formula	space group	case	method	remark	result	experimental value
InLi₂Ce	P4/mmm	P4/mmm order with 67% unlike pairs	MS-PBEl	-	N(E) within ~0.4 eV of EF 1.125 states/eV per atom; spin polarisation near the Fermi level 42.07 %; highest spin magnetic moment among all atomic sites 1.018 Bohr magnetons	-
MoVTi₂Se₈	Cm	-	hybrid DFT (HSE06)	-	N(E) within ~0.4 eV of EF 0.183 states/eV per atom; spin polarisation near the Fermi level 20.45 %; highest spin magnetic moment among all atomic sites 1.182 Bohr magnetons	-
Co₂TiZr₂Si₃	Cmc2₁	-1% biaxial strain in the (001) plane	WC	-	N(E) within ~0.4 eV of EF 0.779 states/eV per atom	-
MnB₂ (manganese diboride)	P6/mmm	-	DFT-PBEsol	-	N(E) within ~0.4 eV of EF 0.272 states/eV per atom; highest spin magnetic moment among all atomic sites 2.172 Bohr magnetons	ordered moment 2.6 μB (powder, for Mn, neutron diffraction)
GeAs2S2Te2	Pmm2	at 0.5 GPa	GAM	doubtful	N(E) within ~0.4 eV of EF 0.343 states/eV per atom	-
ordered As₂Se₀.₅S₀.₅	P-3m1	-	optPBE-vdW	-	N(E) within ~0.4 eV of EF 0.446 states/eV per atom	-
NbNi3Si2	C2/m	-	hybrid DFT (HSE06)	-	N(E) within ~0.4 eV of EF 0.400 states/eV per atom	-
Mn₂LaGeSi	I4mm	spins alternating (001) planes	DFT-PBEsol	-	N(E) within ~0.4 eV of EF 0.671 states/eV per atom; highest spin magnetic moment among all atomic sites 1.971 Bohr magnetons; energy referenced to the solution from a ferromagnetic initial guess -6.55 meV per Mn atom	-
Fe₂VC	Pna2₁	-2.25% uniaxial strain along [100]	BEEF-vdW	-	N(E) within ~0.4 eV of EF 0.895 states/eV per atom; spin polarisation near the Fermi level -21.51 %; highest spin magnetic moment among all atomic sites 1.111 Bohr magnetons	-
CoAuCuIn3	P-3m1	-	DFT-PBEsol	-	N(E) within ~0.4 eV of EF 0.610 states/eV per atom	-
GaNiMgO₄	Imma	+0.5% biaxial strain in the (100) plane	DFT-PBEsol	-	N(E) within ~0.4 eV of EF 0.247 states/eV per atom; spin polarisation near the Fermi level 60.64 %; highest spin magnetic moment among all atomic sites 0.727 Bohr magnetons; E(ε) − E(0) 0.449 meV/atom; mean in-plane normal stress in the tension-positive convention 1.702 GPa	-
Pd₇Mn₃	C2/m	spins ferromagnetic	vdW-DF-cx	-	N(E) within ~0.4 eV of EF 0.851 states/eV per atom; spin polarisation near the Fermi level 22.15 %; highest spin magnetic moment among all atomic sites 3.860 Bohr magnetons	-